Calculated properties

Measurements on C6H8N2O3 (C2/c) find a = 18.747, b = 3.813, c = 20.481 Å (single crystal, 298 K, single-crystal X-ray diffraction, on the paper's own axes). Calculations on monoclinic C$_6$H$_8$N$_2$O$_3$ (C2/c) with r2SCAN+D3(BJ) yield a cell parameter a of 18.54 Å, a b of 3.629 Å, a unit-cell edge length c of 20.12 Å, a ρ$_{calc}$ of 1.557 g/cc, an average nearest-neighbor distance ⟨d$_{NN}$⟩ of 1.097 Å and an angle between the a and c axes of the conventional cell of 100.2 degrees. Calculations on cubic BaInNi$_4$O$_7$ (F-43m) (spin arrangement: tetrahedral) with PBEsol yield an average nearest-neighbor distance ⟨d$_{NN}$⟩ of 1.993 Å. With HSE06, we obtain for PbSi5Ge6 (P3m1) (at 1.5 GPa) a volume of 22.4 Å3/atom. With r²SCAN, we obtain for tetragonal AgIn$_6$NiPd$_4$ (I4/mmm) an electronic DOS in a window of about ±0.4 eV centered on the Fermi energy of 0.292 states/eV per atom, a polycrystalline shear modulus in the Voigt-Reuss-Hill approximation of 29.60 GPa, an E$_{Hill}$ of 82.15 GPa, an elastic constant C$_{11}$ of 176.7 GPa, an elastic constant C$_{12}$ of 75.01 GPa and an elastic constant C$_{13}$ of 112.2 GPa. With DD-r2SCANH, we obtain for monoclinic Ca$_4$GeS$_6$Sn (C2/m) a computed min. direct gap of 2.325 eV. With HSE06, we obtain for Ga5P2AsSb2 (I-4m2) (on the lattice of In5P2AsSb2) a computed VBM–CBM gap of 0.00 eV. Calculations on trigonal AlAsGaP (P3m1) (+3% biaxial strain in (0001), no Poisson relaxation) with PET-MAD-S 1.6 (machine-learned potential) yield a strain-induced change in total energy of 21.23 meV atom⁻¹ and an average in-plane stress (tensile positive) of 4.923 GPa. Calculations on trigonal Ir$_2$NiSi$_2$ (P-3m1) with PBEsol (remark: without LO-TO splitting) yield a highest optical phonon frequency at Γ of 383 cm-1.